Computed values

Ta3NbP4 (space group Imm2), (100) surface, 6.6 Å film
functional: DFT (PBEsol)
surface energy per unit area: 2.76 J m-2

S7SeVW3 (space group Pm), neutral S monovacancy (v_S) (site 3 of 7), 24-site supercell, all Δμ = 0 relative to the elemental phases
functional: HSE06+D3(BJ)
remark: doubtful: it includes the strain energy of another functional's geometry
formation enthalpy: 3.57 eV

AlB2-type titanium diboride (space group P6/mmm), substitutional In impurity at the Ti site (In_Ti), 1 out of 8
functional: vdW-DF-cx
average DOS within approximately ±0.4 eV of the Fermi level: 0.163 states/eV per atom

paraelectric barium aluminum oxide, substitutional As impurity at the O site (As_O) (5-fold site), 12.5% As doping
functional: DFT (PBEsol)
calculated largest Eg near the Fermi energy: 2.256 eV
calculated electronic gap between occupied and empty levels: 0.221 eV
experiment: BaAl2O4 (P63): optical gap = 6.5 eV (roughly, at 10 K, by ultraviolet excitation spectroscopy, on a powder)